* Br3GeTl in Pna2_1: HSE06 computed Eg 2.60 eV
* AuCs in P-62m: r2SCAN formation energy -0.28 eV atom⁻¹
* LiMn2F5 in I-42m: r2SCAN current spin polarization along the optimal direction 0.0 %, maximum altermagnetic spin splitting 0.00 eV, average altermagnetic (AM) splitting of opposite-spin bands 0.000 eV, energy of the lowest non-altermagnetic order relative to the lowest altermagnetic order -0.5 meV per magnetic atom
* MgReO4 in C2/m: r2SCAN magnetization M 0.00 μ_B/atom
* Hf3In2O9 in C2: r2SCAN+U volumetric mass density 9.05 g/cm^3, E_compound − E_competing phases 92 meV/atom
* GdInSr2Te4 in I4/mmm: r2SCAN formation energy -1.54 eV atom⁻¹
* AsCo6P2 in Amm2: r2SCAN volumetric mass density 8.10 g/cm^3, E_compound − E_competing phases 121 meV/atom, cohesive energy 4.45 eV atom⁻¹, DOS at EF 0.53 per eV per atom
* AuSBr7 in Cm: r2SCAN+rVV10 magnetization M 0.00 μ_B/atom
* Pb2CoVO5 in Pnma: r2SCAN+U highest magnetic moment on any atom 2.52 μB, spontaneous magnetization 0.00 T, FM stabilisation energy against the most favourable competing order -23 meV per magnetic atom
* C-type AlO9P3 in Cc: r2SCAN+rVV10 volume 11.3 A^3/atom; vs measured: volume 11.39 Å³/atom (diffraction)
* CaFe2S4 in P4/nbm: r2SCAN highest magnetic moment on any atom 3.35 μB, spontaneous magnetization 0.00 T
* TlInCl2 in P21/m: r2SCAN+rVV10 volume 29.0 A^3/atom
* H5MgTa3 in Cm: r2SCAN volume 9.6 A^3/atom
* MoS2 in Cm: PBE volume 19.4 A^3/atom; vs measured: MoS2 (R3m): volume 17.68 Å³/atom (diffraction)
* AgScTe2 in P3m1: HSE06 computed Eg 1.23 eV
* I3N3Ti2Zr in Pmmn: PBE volume 24.9 A^3/atom